Computed values

formula; symmetry; case; functional; computed largest energy gap near the Fermi level [eV]; computed energy gap between occupied and unoccupied states [eV]; lab value
In3AlN4; Pmm2; In-site Sn (site 2 of 2), sublattice concentration 1/12; hybrid DFT (HSE06); 1.079; 0.000; -
CuInSnS4; Imma; As substituting for S (next to 1 Cu, 2 In and 1 Sn), 1 in 16; hybrid DFT (HSE06); 0.591; 0.000; undoped CuInSnS4 (alloy, Fd-3m): band gap = 1.58 eV (80 K, photoluminescence)
Al2TaNbO8; Cm; Al-site Zn (site 1 of 2), sublattice concentration 1/8; DFT (PBEsol); 3.250; 0.126; -
CdHgZn6Se8; P-42m; Sb substituting for Zn (site 1 of 3), 8.33% Sb; vdW-DF-cx; 0.675; 0.000; -
WMoS3Se; P-3m1; S-site Br (site 2 of 3), sublattice concentration 1/18; B3LYP; 0.481; 0.000; -
Sr3SeTe2; C2/m; S substituting for Se, 1 in 5; DD-PBE0; 2.740; 2.740; -
Ag2HPO4; P3_112; Ag-site Li (5-fold site), sublattice concentration 1/6; HISS; 3.894; 3.894; -
SnSb2Te4; R-3m; Au substituting for Sn, 1 in 4; r²SCAN+rVV10; 0.308; 0.000; -